Simulation summary

compound, space group, system, experimental value, method, result
orthorhombic intermetallic ReRu4Co3, Cmm2, external pressure of 1.5 GPa, -, TASK, net spin moment 0.6 Bohr magnetons per atom
tetragonal intermetallic AgIn5, I4/mcm, external pressure of 2 GPa, -, SevenNet-l3i5 (machine-learned potential), atomic volume 25 Å3/atom
rhombohedral Ba3SeO6, R-3, -, -, DFT-PBEsol, lowest ω_opt(Γ) (< 0 if imaginary) 60.75 cm-1
KSbF6, Fm-3m, -, -, SevenNet-0 (machine-learned potential), formation energy per atom -2.5 eV atom⁻¹
rhombohedral ordered RuSi0.75Ge0.25, R3, "uniaxial ε_[1-100] = +2.4%, ε⊥ = 0", -, MACE-MPA-0 (machine-learned potential), strain energy 7.786 meV per atom; uniaxial normal stress (compression negative) 7.284 GPa
Si3C4, C2/m, on the lattice of Ge3C4, -, DFT (r2SCAN), mh* (harmonic average over directions) 0.405 m_e
In2Al5As6Bi, R3m, -, -, DFT-PBEsol, atomic volume 25 Å3/atom
monoclinic Hf2Al2C3 (hafnium aluminum carbide), C2/m, at the lattice parameters of Hf2V2C3, -, DFT (r2SCAN), electronic density of states near the Fermi level (within about 0.2 eV) 0.235 states/eV per atom
monoclinic Ru3Ni3Ge2Si2, Cm, -, -, PET-OMat-S (machine-learned potential), bulk modulus 160 GPa
rhombohedral Hf2Ga2C (hafnium gallium carbide), R-3m, -, -, DFT (r2SCAN), theoretical energy band gap 0.0 eV
monoclinic Sr2AuAsO6, C2/m, "+1.5% biaxial strain parallel to (010), zero out-of-plane strain", -, mBJ, electron effective mass 2.78 m_e
orthorhombic intermetallic CePt, Cmcm, -, "a = 3.884, b = 10.845, c = 4.516 Å (diffraction, on the paper's own axes)", DFT-PBEsol, lattice parameter along the a axis 3.789 Å; b 10.91 Å; c-axis lattice parameter 4.343 Å; density ρ 12.40 g/cc; mean nearest-neighbor separation 2.919 Å; shortest center-to-vertex distance in the Pt coordination polyhedron 2.919 Å